Q: What does r2SCAN give for MnPdGa (P63/mmc)?
A: The computed band gap is 0.0 eV.

Task: estimate the r2SCAN result for ordered Rb0.5Li0.5NO3 (No. 148).
Answer: energy of formation -1.0 eV/atom

Task: estimate the r2SCAN+rVV10 result for antiperovskite Ba3OSn.
Answer: volume 32 Å³/atom
Experimentally, it has a volume of 32.34 Å³/atom (diffraction).

Q: What does r2SCAN give for intermetallic YFe5 (No. 107)?
A: The largest atomic moment is 2.88 μB, the magnetisation is 1.64 T, the size of the spin polarisation at Fermi level is 46 % and the lead of parallel spins over the best other order is 27 meV per magnetic atom.

Task: estimate the r2SCAN result for intermetallic Nb3Zn (No. 223).
Answer: bulk modulus 168 GPa

Task: estimate the r2SCAN+rVV10 result for a (110)-oriented Cs3SbTe4 surface (No. 217).
Answer: surface energy 0.2 J/m2

Q: What does r2SCAN give for VWSn2 (I4mm)?
A: The density is 9.92 g/cm³, the energy above competing phases is 215 meV/atom, the cohesive energy is 4.65 eV/atom and the states at Fermi level is 0.62 per eV per atom.

Q: What does r2SCAN+rVV10 give for Al2CuO6Sb (No. 2)?
A: The volume is 10 Å³/atom.

Task: estimate the r2SCAN result for a (131)-oriented intermetallic LaCo4Al surface (No. 65).
Answer: work function 3.6 eV

Q: What does r2SCAN+U give for Mn2MoO6 (Aea2)?
A: The net moment is 0.0 μB/atom.

Task: estimate the r2SCAN+rVV10 result for C2Ga2N4O (No. 147).
Answer: computed band gap 0.0 eV

Q: What does HSE06 give for magnesium thorium nitride (MgThN2) (No. 156)?
A: The computed band gap is 3.3 eV.

Q: What does PBEsol+DMFT at 600 K with a fixed double counting give for iron palladium zinc phosphide (FePd2ZnP) (No. 129) (double counting: fixed, bands: pbesol, kelvin: 600)?
A: The magnetic ions' share of the states at the poorer edge of the gap by DMFT, taken as 0 if there is no gap or a wide band sets it is 0.00 %.

Task: estimate the r2SCAN+rVV10 result for rubidium copper palladium sulfide (Rb8Cu3Pd9S16) (No. 8).
Answer: energy of formation -0.8 eV/atom

Q: What does r2SCAN give for B2NZr2 (No. 166)?
A: The energy of formation is -1.4 eV/atom.

Task: estimate the LDA result for magnesium telluride (MgTe) (No. 223) (compare: structure).
Answer: computed band gap in LDA 2.09 eV
Measurements on MgTe (phase not stated) find a band gap of 3.49 eV.